DFT results

Crystal	Space group	Case	Theory	Volume per atom [Å³ per atom]	experiment
ZrTi3O8	#8	+1% biaxial strain in the (010) plane	rigid-ion Morse (force field)	12	-
LaCo3B4O12	#155	+3% biaxial strain in the (0001) plane	DFT (PBEsol)	9	-
cubic gallium arsenide	-	-2% biaxial strain in the (110) plane	Tersoff (force field)	22	unstrained GaAs (F-43m): volume 22.59 Å³/atom (diffraction)
YScAl2O6	P21/c	at 5 GPa	DFT (PBEsol)	11	-
YIn2GaSb4	#25	-	MACE-MPA-0 (machine-learned potential)	27	-
YLuSi2O7	#5	-	MACE-MPA-0 (machine-learned potential)	13	-
Sr2ZnS3	#62	+2.4% biaxial strain in the (001) plane	PET-OMAD-S (machine-learned potential)	23	-
L10 NiFe	#123	at 15 GPa	DFT-LDA	10	NiFe (P4/mmm) at ambient pressure: volume 11.49 Å³/atom (diffraction)